Computed values

evGW0 predicts that CdCN2 (R-3m) has a theoretical band gap of 4.36 eV.
r²SCAN predicts that alpha-C2S (P-3m1) has a theoretical band gap of 3.98 eV.
r²SCAN0 gives alamosite (lead(II) metasilicate) a theoretical band gap of 5.16 eV.
HSE predicts that Bi2Se4Si (R3m) (remark: without spin-orbit coupling) has a theoretical band gap of 0.48 eV.
HSE06+D3 gives Lu2S2Te (Immm) a theoretical band gap of 2.33 eV.
evGW0 gives rock-salt calcium sulphide a theoretical band gap of 4.71 eV. Experimentally, it has a band gap of 4.4 eV.
r²SCANh gives HfO4Sn (P2/c) a theoretical band gap of 5.13 eV.
r²SCAN gives MgRh2Sc3 (P4/mmm) a theoretical band gap of 0.00 eV.
DD-RSH-CAM with spin-orbit coupling gives CdGe2O5 (P-1) a theoretical band gap of 5.07 eV.
HSE gives Mg3ZnTe4 (I-42m) a theoretical band gap of 2.92 eV.
HSE gives AgAl2CuS4 (I-4) a theoretical band gap of 2.97 eV.
HSE predicts that Sr2Nb2O7 (Cmc21) has a theoretical band gap of 4.24 eV. Measurements on it find a band gap of 4.0 eV (layered perovskite).
HSE gives Bi2Ge2Se5 (P-3m1) a theoretical band gap of 0.79 eV.
HSE gives Bi2MoO6 (Cmce) a theoretical band gap of 0.98 eV. Measurements on Bi2MoO6 (orthorhombic Aurivillius (gamma), Pca21) find a band gap of 2.48 eV (powder, UV-vis diffuse reflectance).
HSE predicts that Li2O9Ti4 (P-3c1) has a theoretical band gap of 4.63 eV.
HSE gives AcGaO3 (Pm-3m) a theoretical band gap of 4.91 eV.
HSE gives CuInSnSe4 (I-4) a theoretical band gap of 1.31 eV. As measured, CuInSnSe4 (tetragonal) has a band gap of 0.71 eV.
r²SCAN gives Sb3Sc3Zr2 (P6_3/mcm) a theoretical band gap of 0.00 eV.
HSE gives strontium oxyorthosilicate (P4/ncc) a theoretical band gap of 5.56 eV.
HSE predicts that Cu2S2Se2SiZn (P1) has a theoretical band gap of 2.41 eV.
HSE predicts that BiRhTe (P2_13) has a theoretical band gap of 0.39 eV.
HSE gives CrGaO6Te (P4_2nm) a theoretical band gap of 3.49 eV.
r²SCANh gives Bi14O24W (P1) a theoretical band gap of 3.86 eV.
HSE predicts that AsInSe (P-1) has a theoretical band gap of 0.00 eV.